KRhTe<sub>2</sub> [No. 166]; r2SCAN+rVV10; volume: 27.6 Å³/atom
Ba<sub>2</sub>O<sub>6</sub>PoTi [No. 148]; HSE06 hybrid DFT; volume: 14.6 Å³/atom
ZrInH [P-6m2]; r2SCAN meta-GGA; volume: 16.4 Å³/atom
PrMgCu2 [P63/mmc]; r2SCAN meta-GGA; volume: 20.0 Å³/atom
As<sub>3</sub>GeTh<sub>4</sub> [No. 221]; DFT (PBEsol); volume: 26.5 Å³/atom
InO<sub>6</sub>TaTi [No. 7]; HSE06 hybrid DFT; volume: 11.8 Å³/atom
Br<sub>2</sub>La<sub>2</sub>P [No. 164]; r2SCAN+rVV10; volume: 31.4 Å³/atom
Sr3Au2Zn2P4 [P-3m1]; r2SCAN+rVV10; volume: 21.9 Å³/atom
ZrBr4 [P2/c]; r2SCAN+rVV10; volume: 32.1 Å³/atom
dipotassium monoxide [No. 129]; r2SCAN meta-GGA; volume: 20.8 Å³/atom; vs experiment: K2O (Fm-3m): volume 22.22 Å³/atom (diffraction)
Ba<sub>4</sub>Pt<sub>5</sub>Si<sub>3</sub> [No. 146]; DFT (PBE); volume: 25.9 Å³/atom
TlPbBr2Cl [Cmcm]; r2SCAN+rVV10; volume: 32.6 Å³/atom
Bi2O2S [Cmce]; r2SCAN+rVV10; volume: 17.6 Å³/atom
Li2Be2O3 [C2/m]; DFT (PBEsol); volume: 8.0 Å³/atom
F<sub>5</sub>HfNa [No. 63]; r2SCAN meta-GGA; volume: 14.3 Å³/atom
CFN<sub>2</sub>Sc [No. 47]; r2SCAN meta-GGA; volume: 14.3 Å³/atom